{"compound": "GeHf2O6", "space_group": "C222, No. 21", "system": "+2% biaxial strain in the (100) plane", "method": "PBE", "cell length a [Å]": 5.906, "cell parameter along the b axis [Å]": 10.39, "cell length c [Å]": 6.701, "calculated density [g cm⁻³]": 4.243, "mean nearest-neighbour distance [Å]": 1.857, "minimum distance from Ge to its nearest neighbors [Å]": 1.776}
{"compound": "Al6CuNi4Pt", "space_group": "Pm, No. 6", "system": "+1.5% uniaxial strain along [010]", "method": "PBEsol", "cell length a [Å]": 6.475, "cell parameter along the b axis [Å]": 2.964, "cell length c [Å]": 8.178, "calculated density [g cm⁻³]": 7.318, "mean nearest-neighbour distance [Å]": 2.491, "minimum distance from Ni to its nearest neighbors [Å]": 2.454}
{"compound": "FFeO", "space_group": "P4_2/m, No. 84", "method": "PBE+U", "cell length a [Å]": 6.652, "cell length c [Å]": 3.067}
{"compound": "Gd2O8SiW", "space_group": "I-4, No. 82", "system": "at 2 GPa", "method": "PBEsol", "cell length a [Å]": 5.060, "cell length c [Å]": 10.98, "calculated density [g cm⁻³]": 7.731, "mean nearest-neighbour distance [Å]": 1.831, "minimum distance from Gd to its nearest neighbors [Å]": 2.300, "longest center-to-vertex distance in the Gd coordination polyhedron [Å]": 2.440}
{"compound": "AsCoCuSb", "space_group": "P3m1, No. 156", "method": "PBEsol", "cell length a [Å]": 3.816, "cell length c [Å]": 5.074, "calculated density [g cm⁻³]": 8.283, "mean nearest-neighbour distance [Å]": 2.440}
{"compound": "ordered Al0.75In0.25", "space_group": "I4/mmm, No. 139", "system": "+2% biaxial strain in the (001) plane", "method": "PBEsol", "cell length a [Å]": 4.315}
{"compound": "Ir3LaSi2", "space_group": "P6/mmm, No. 191", "system": "-3% biaxial strain in the (0001) plane", "method": "PBE", "cell length a [Å]": 5.487, "cell length c [Å]": 3.772, "calculated density [g cm⁻³]": 13.03, "mean nearest-neighbour distance [Å]": 2.580, "minimum distance from La to its nearest neighbors [Å]": 3.168, "longest center-to-vertex distance in the La coordination polyhedron [Å]": 3.772}
{"compound": "Co5MnNi4", "space_group": "P3m1, No. 156", "system": "+3% uniaxial strain along [1-100]", "method": "PBEsol", "cell length a [Å]": 2.500, "cell length c [Å]": 19.73, "calculated density [g cm⁻³]": 9.271, "mean nearest-neighbour distance [Å]": 2.415, "minimum distance from Co to its nearest neighbors [Å]": 2.371, "longest center-to-vertex distance in the Co coordination polyhedron [Å]": 2.500}
{"compound": "O4TiW", "space_group": "Cmmm, No. 65", "method": "PBEsol", "cell length a [Å]": 6.630, "cell parameter along the b axis [Å]": 6.857, "cell length c [Å]": 2.839, "calculated density [g cm⁻³]": 7.610, "mean nearest-neighbour distance [Å]": 1.970, "minimum distance from W to its nearest neighbors [Å]": 1.953}
{"compound": "CPbTi2", "space_group": "P6_3/mmc, No. 194", "system": "+1.5% biaxial strain in the (0001) plane", "method": "PBEsol", "cell length a [Å]": 3.234, "cell length c [Å]": 13.72, "calculated density [g cm⁻³]": 8.421, "mean nearest-neighbour distance [Å]": 2.365, "minimum distance from Pb to its nearest neighbors [Å]": 3.013, "longest center-to-vertex distance in the Pb coordination polyhedron [Å]": 3.234, "measured": "unstrained CPbTi2 (P63/mmc): a = 3.2 Å (powder), density 8.55 g/cm³ (theoretical density from lattice parameters)"}
{"compound": "ZnSeO4", "space_group": "Cmcm", "method": "PBE", "cell length a [Å]": 5.558, "cell parameter along the b axis [Å]": 8.310, "cell length c [Å]": 6.726, "calculated density [g cm⁻³]": 4.455, "mean nearest-neighbour distance [Å]": 1.735, "measured": "a = 5.511, b = 8.11, c = 6.585 Å (powder, 302 K, on the paper's own axes)"}
{"compound": "AlBN2", "space_group": "Amm2, No. 38", "method": "rev-vdW-DF2", "cell length a [Å]": 11.59, "cell parameter along the b axis [Å]": 5.976, "cell length c [Å]": 4.767, "calculated density [g cm⁻³]": 2.648, "mean nearest-neighbour distance [Å]": 1.543}
{"compound": "Bi2GeS2Te2", "space_group": "I-4m2, No. 119", "system": "at 4 GPa", "method": "PBE", "cell length a [Å]": 5.873, "cell length c [Å]": 10.79, "calculated density [g cm⁻³]": 7.224, "mean nearest-neighbour distance [Å]": 2.786, "minimum distance from Bi to its nearest neighbors [Å]": 2.786, "longest center-to-vertex distance in the Bi coordination polyhedron [Å]": 3.154}
{"compound": "ordered GaTe0.375Se0.375S0.25", "space_group": "Cm, No. 8", "system": "+4.5% uniaxial strain along [010]", "method": "PBE+D3(BJ)", "cell length a [Å]": 32.62, "cell parameter along the b axis [Å]": 4.031, "cell length c [Å]": 6.565, "calculated density [g cm⁻³]": 4.840, "mean nearest-neighbour distance [Å]": 2.476, "minimum distance from Te to its nearest neighbors [Å]": 2.645}
{"compound": "La2NiPdSi4", "space_group": "Amm2, No. 38", "method": "PBEsol", "cell length a [Å]": 6.490, "cell parameter along the b axis [Å]": 3.953, "cell length c [Å]": 11.55, "calculated density [g cm⁻³]": 6.224, "mean nearest-neighbour distance [Å]": 2.543}
{"compound": "ordered Ga0.25In0.25Al0.5N", "space_group": "P4/mmm, No. 123", "method": "PBEsol", "cell length a [Å]": 3.040, "cell length c [Å]": 8.532, "calculated density [g cm⁻³]": 6.203, "mean nearest-neighbour distance [Å]": 2.039, "minimum distance from N to its nearest neighbors [Å]": 1.999, "longest center-to-vertex distance in the N coordination polyhedron [Å]": 2.267}
{"compound": "CuSnO2", "space_group": "P4mm", "system": "+1.5% uniaxial strain along [001]", "method": "PBE+D3(BJ)", "cell length a [Å]": 3.852, "calculated density [g cm⁻³]": 5.818, "mean nearest-neighbour distance [Å]": 2.033, "minimum distance from Cu to its nearest neighbors [Å]": 1.960, "longest center-to-vertex distance in the Cu coordination polyhedron [Å]": 1.960, "mean lateral strain ε_lat [%]": -0.167}
{"compound": "MoNbS4", "space_group": "R3m, No. 160", "method": "PBE+D3(BJ)", "cell length a [Å]": 3.228, "cell length c [Å]": 35.23, "calculated density [g cm⁻³]": 4.971, "mean nearest-neighbour distance [Å]": 2.431, "minimum distance from S to its nearest neighbors [Å]": 2.413, "longest center-to-vertex distance in the S coordination polyhedron [Å]": 2.451}
{"compound": "monoclinic CoGe", "method": "PBE", "cell length a [Å]": 11.73, "cell parameter along the b axis [Å]": 3.761, "cell length c [Å]": 4.932, "calculated density [g cm⁻³]": 8.138, "mean nearest-neighbour distance [Å]": 2.400, "interaxial angle β in the conventional cell [degrees]": 99.42, "measured": "a = 11.65, b = 3.807, c = 4.945 Å (on the paper's own axes), density 8.24 g/cm³ (Ni3Sn4 type, pycnometric)"}
{"compound": "AlMn4O8Zn", "space_group": "F-43m, No. 216", "method": "PBE+U", "cell length a [Å]": 8.546}
{"compound": "N8Si5Zr", "space_group": "I-4, No. 82", "system": "+1.5% biaxial strain in the (001) plane", "method": "LDA", "cell length a [Å]": 6.748, "cell length c [Å]": 6.386, "calculated density [g cm⁻³]": 3.926, "mean nearest-neighbour distance [Å]": 1.752, "minimum distance from Si to its nearest neighbors [Å]": 1.700, "longest center-to-vertex distance in the Si coordination polyhedron [Å]": 1.811}
{"compound": "ordered K0.75Na0.25CuMoN2", "space_group": "I-4m2, No. 119", "system": "at 4.5 GPa", "method": "PBE", "cell length a [Å]": 7.211, "cell length c [Å]": 11.92, "calculated density [g cm⁻³]": 4.770, "mean nearest-neighbour distance [Å]": 2.137, "minimum distance from N to its nearest neighbors [Å]": 1.964, "longest center-to-vertex distance in the N coordination polyhedron [Å]": 2.116}
{"compound": "BaSrNbTiO6", "space_group": "P4mm", "system": "-1.2% biaxial strain in the (001) plane", "method": "PBEsol", "cell length a [Å]": 3.953, "cell length c [Å]": 8.047, "calculated density [g cm⁻³]": 6.097, "mean nearest-neighbour distance [Å]": 2.134, "minimum distance from O to its nearest neighbors [Å]": 1.964, "longest center-to-vertex distance in the O coordination polyhedron [Å]": 2.048}
{"compound": "Ga10NiPr3", "space_group": "Pmmm, No. 47", "method": "PBE", "cell length a [Å]": 4.287, "cell parameter along the b axis [Å]": 4.304, "cell length c [Å]": 15.40}